DFT results

formula; space group; case; functional; remark; result; lab value
lanthanum iron garnet (La3Fe5O12); -; (110) surface; the study of adsorption in HSE06+D4 (starting from r2SCAN's structures); -; OH adsorption energy (HSE06+D4) -0.45 eV; -
(001)-oriented monoclinic Sr-Ag-Sn compound Sr3AgSn3 surface; No. 12; -; r2SCAN meta-GGA; -; specific surface energy 0.58 J m-2; -
Sc3Ni2; P-1; -; r2SCAN meta-GGA; -; "rms group velocity of electrons at the Fermi energy 1.38 10⁵ m/s; plasma frequency ωp along a 1.80 eV; plasma frequency for light polarized along b 1.86 eV; ωp,c 1.83 eV"; -
hexagonal scandium gallium oxide (ScGaO3); No. 185; -; HSE06 hybrid DFT; -; calculated smallest direct band-gap energy Eg,dir 5.11 eV; -
hexagonal Zr-Al-Sn compound Zr5AlSn3; No. 193; -; r2SCAN meta-GGA; -; cell volume per atom 21.5 Å³ per atom; volume = 21.16 Å³/atom (diffraction)
cubic lithium calcium antimonide (LiCaSb); No. 216; -; the study of doping limits (r2SCAN, against HSE06's band edges); -; "E_pin(p-type) − E_VBM 0.44 eV; n-type doping limit below the CBM 1.31 eV; min(n-type doping limit below CBM, p-type doping limit above VBM) 0.44 eV"; -
hexagonal Sc6TeSe5; No. 187; -; r2SCAN meta-GGA; -; bulk elastic modulus 84 GPa; -
(130)-oriented monoclinic lithium metaplumbate surface; No. 15; -; r2SCAN meta-GGA; -; specific surface energy 0.98 J m-2; -
Tl3VSe2S2; Fmm2; -; r2SCAN+rVV10; -; net spin moment 0.00 μB per atom; -
(01-15)-oriented rhombohedral Hg-Pb compound HgPb4 surface; No. 166; -; r2SCAN meta-GGA; perhaps lowered by a distortion; specific surface energy 0.26 J m-2; -
orthorhombic calcium zinc phosphide (Ca2ZnP2); No. 36; -; r2SCAN+rVV10; -; cell volume per atom 21.7 Å³ per atom; -
orthorhombic thorium niobium oxide (ThNb2O7); No. 63; V_O (q = 0) defect, O-rich; r2SCAN meta-GGA; -; defect formation energy 3.64 eV; -
rhombohedral silicon monotelluride; No. 160; -; vdW-DF3-opt2; -; enthalpy of formation 0.17 eV/atom; -
orthorhombic scandium platinum silicide (Sc2PtSi3); No. 38; -; r2SCAN meta-GGA; -; enthalpy of formation -0.63 eV/atom; -
CeMn2Ge4O12; P4/nbm; -; r2SCAN+U; -; cell volume per atom 12.6 Å³ per atom; -
CdZn3O4; P3m1; -; HSE06 hybrid DFT; -; calculated smallest direct band-gap energy Eg,dir 1.71 eV; CdZn3O4 (alloy, P63mc): band gap = 2.46 eV (film, near-band-edge luminescence)